First-principles data

β-acetonitrile (methyl cyanide), +1.5% uniaxial deformation along [010] | HSE06+D3 | unit-cell edge length b 5.277 Å | lattice parameter c 7.721 Å | crystal density 1.120 g/cc | mean nearest-neighbour distance 1.112 Å | minimum first-shell distance around C 1.091 Å | distance from C to its farthest first-shell neighbor 1.155 Å; vs experiment: C2H3N (Cmc21): a = 6.187, b = 5.282, c = 7.887 Å (206 K, diffraction, on the paper's own axes)
C₂₄H₅₆BiI₉N₄ (P1̄, no. 2), -1.5% uniaxial deformation along [010] | HSE06 | unit-cell edge length b 10.52 Å | crystal density 2.258 g/cc | mean nearest-neighbour distance 1.272 Å | minimum first-shell distance around C 1.089 Å | distance from C to its farthest first-shell neighbor 1.098 Å | mean strain normal to the load axis 0.015 %; vs experiment: C24H56BiI9N4 (P-1): a = 8.535, b = 10.204, c = 14.076 Å (290 K, X-ray diffraction, on the paper's own axes)